r²SCAN gives the (112) surface of Y2Cu3Ga4Al in P-4m2 (ending in CuGa over Y2CuGa2Al) an outer atoms move out from slab middle (Ga) of -0.06 Å and an outer atoms move out from slab middle (Cu) of -0.23 Å.

r²SCAN+rVV10 predicts that La$_{2}$BC in C2/m, #12 has a volume of 23.7 Å³/atom.

HSE gives the Si–Bi complex (Si$_{Ge}$–Bi$_{Ge}$) in diamond-cubic germanium a net spin moment (charge +1) of 0 μB.

r²SCAN with HSE06 band edges gives Ag on Hg's site in AgCuHgGeS4 in I-4 (in the growth that favours it most) a formation energy with Fermi level in mid gap of 0.38 eV.

r²SCAN gives a neutral missing Al atom in NdNiAl$_{4}$ in Cmcm, #63 (Wyckoff position 4a at (0, 0, 0), Al-rich limit) a formation energy of 1.49 eV.

r²SCAN predicts that the (11-2) surface plane of KBe$_{2}$B$_{3}$O$_{7}$ in C2/c, #15 (outermost layer KBeO, subsurface Be, from the bulk band edges) has an ionization potential of 6.82 eV.

r²SCAN+rVV10 predicts that Mn$_{3}$PtS$_{8}$ in R-3m, #166 has an exfoliation energy of 19.0 meV/Å², an exfoliation energy of 63 meV/atom and an exfoliation energy from a better stacking of 19.6 meV/Å².

HSE predicts that As on Si's site next to B on Si's site in 4H-SiC in P63mc (remark: shallow levels aren't counted) has an only stable charge of 0 e.

r²SCAN with HSE06 band edges gives N incorporated on the O sublattice in Tm$_{3}$B$_{5}$O$_{12}$ in Pmna, #53 (Wyckoff site 4g, x = 0.25, y = 0.34, z = 0.25, growth conditions minimizing the defect's E$_{form}$) (remark: further charges may be stable) a formation energy with Fermi level in mid gap of 1.44 eV.

r²SCAN with HSE06 band edges predicts that Mg incorporated on the Cu sublattice in rhombohedral beta-cuprous thiocyanate (atomic chemical potentials pinned by the products of host decomposition) (remark: further charges may be stable) has a formation energy with Fermi level at valence band top (charge +1) of 0.43 eV and a formation energy with Fermi level at valence band top (charge -1) of 3.08 eV.

r²SCAN+rVV10 gives Ba$_{2}$Ga in I4/mmm, #139 a layer strain when freed of -1.2 %, a layer spacing in the crystal of 7.46 Å and a shortest contact between layers of 4.79 Å.

r²SCAN predicts that the (001) surface plane of Ca$_{2}$B$_{6}$O$_{11}$ (dicalcium hexaborate) in P2$_{1}$/c, #14 (outermost layer BO (out of BO$_{2}$), subsurface B, O (out of BO$_{2}$), O, BO, BO, CaO$_{2}$, 2 O, BO, Ca, BO, BO, Ca, BO, 2 O, CaO$_{2}$, BO, BO, O and BO$_{2}$) has a calculated gap at face of 5.17 eV.

HSE predicts that the (11-1) surface plane of monoclinic praseodymium scandium borate (outermost layer O, subsurface 2 O, from the bulk band edges) (remark: 4f levels left out) has an electron affinity of 1.37 eV.

r²SCAN predicts that perovskite YTiO3 in Pnma has a magnetic moment of 0.20 μB/atom. Experiment gives it a saturation moment per atom of 0.168 μB (orthorhombic GdFeO3-type perovskite, single crystal, 5 K, SQUID magnetometry).

HSE predicts that the (110) surface of MgZn2F6 in P42/mnm (ending in 3 F over Mg2Zn4F6, from the bulk band edges) has an ionization potential of 10.53 eV.

r²SCAN+rVV10 with HSE06 band edges predicts that F on S's site in BaZnSnS4 in Fdd2 (site 16b at 0.13 0.46 0.88) has a zero phonon line (hole capture at charge -1) of 1.86 eV, a relaxation energy (hole capture at charge -1) of 1.05 eV, an emission peak if radiative (hole capture at charge -1) of 0.82 eV and an emission width at 300 K (hole capture at charge -1) of 0.56 eV.

r²SCAN gives the (01-12) surface plane of CoAuS$_{2}$ in R-3m, #166 (outermost layer S, subsurface CoAu, from the bulk band edges) an electron affinity of 5.07 eV.

r²SCAN with HSE06 band edges predicts that a missing Ca atom in SrCaSi in Pnma, #62 (in the growth limit that most favours this defect) (remark: further charges may be stable) has a formation energy with Fermi level at valence band top (charge +3) of 1.51 eV, a formation energy with Fermi level at valence band top (charge +2) of 1.80 eV, a formation energy with Fermi level at valence band top (charge +1) of 2.27 eV and a formation energy with Fermi level at valence band top (charge -2) of 2.68 eV.

r²SCAN+rVV10 gives Sr4Se3 in R-3m a volume of 34.3 Å³/atom.

r²SCAN gives the (11-20) surface plane of Sc$_{3}$Rh$_{4}$Zn in R-3m, #166 (outermost layer Sc$_{3}$Rh$_{4}$Zn, subsurface Sc$_{3}$Rh$_{4}$Zn) a surface energy of 1.84 J/m2.

HSE gives Ag incorporated on the Na sublattice in Na$_{2}$PtH$_{6}$ in Fm-3m, #225 a transition level above valence band (+4/+2) of 0.41 eV, a transition level below conduction band (+4/+2) of 4.19 eV, a transition level above valence band (+2/0) of 1.14 eV and a transition level below conduction band (+2/0) of 3.46 eV.

HSE gives a La interstitial in LaY$_{7}$O$_{12}$ in C2/c, #15 a transition level above valence band (0/-1) of 4.99 eV, a transition level below conduction band (0/-1) of 0.58 eV, a transition level above valence band (-1/-2) of 5.19 eV and a transition level below conduction band (-1/-2) of 0.38 eV.

r²SCAN gives the (101) surface plane of zircon lutetium vanadate (outermost layer Lu, subsurface 2 O, from the bulk band edges) an ionization potential of 6.35 eV.

r²SCAN with HSE06 band edges gives F incorporated on the O sublattice in PbTiO$_{3}$ (lead titanium oxide) in C2/c, #15 (8f site at (0.14, 0.22, 0.85), most favorable growth conditions for the defect) (remark: further charges may be stable) a formation energy with Fermi level in mid gap of -0.21 eV.